Computed values

CaTaNb2O6 (Amm2); DFT-PBE (remark: doubtful); density of states within about 0.2 eV of the Fermi energy: 0.323 states/eV per atom
CdZn5O6 (P3m1), at 8 GPa; PET-OMat-S (machine-learned potential); atomic volume: 12.3 Å³/atom
Pt2Si (P63/mmc), at 16 GPa; DFT-PBE; density of states within about 0.2 eV of the Fermi energy: 0.483 states/eV per atom
tetragonal germania, under an applied pressure of 8 GPa; DFT (LDA) (remark: without LO-TO splitting); highest phonon wavenumber at q = 0 (without LO–TO splitting): 881 1/cm; vs experiment: GeO2 (rutile-type, P42/mnm) at ambient pressure: highest zone-centre phonon 873 cm⁻¹ (300 K, micro-Raman spectroscopy)
GeSc2Te4 (R-3m); DFT-PBE; theoretical density: 4.930 g/cm^3; mean nearest-neighbour distance: 2.823 Å; cell parameter a: 3.945 Å; unit cell dimension c: 50.46 Å; avg. NN distance at the Sc site (6 neighbors): 3.329 Å
Pb4ZrO6 (R-3c); HSEsol; computed band gap: 2.27 eV
tetragonal bilayer strontium ruthenate, -1.5% uniaxial strain parallel to [110]; SevenNet-0 (machine-learned potential); E(ε) − E(0): 1.127 meV atom⁻¹; σ (uniaxial, tension positive): -1.784 GPa
Sn6C5 (C2/m); MS2; density of states within about 0.4 eV of the Fermi energy: 0.275 states/eV per atom
In2AlGaN4 (Cm), under biaxial strain of +1% in the (100) plane; DFT-PBEsol; atomic volume: 13.2 Å³/atom
Pb4C3Ge (P-4m2), under biaxial strain of +3% in the (001) plane; DFT-PBEsol; computed band gap: 0.00 eV
Nb6PbGe (P-6m2); SevenNet-0 (machine-learned potential); ΔEf: 0.02 eV per atom
Ca3CSe (Pm-3m); DFT (LDA); lowest zone-center optical phonon frequency (negative if imaginary): -33.12 1/cm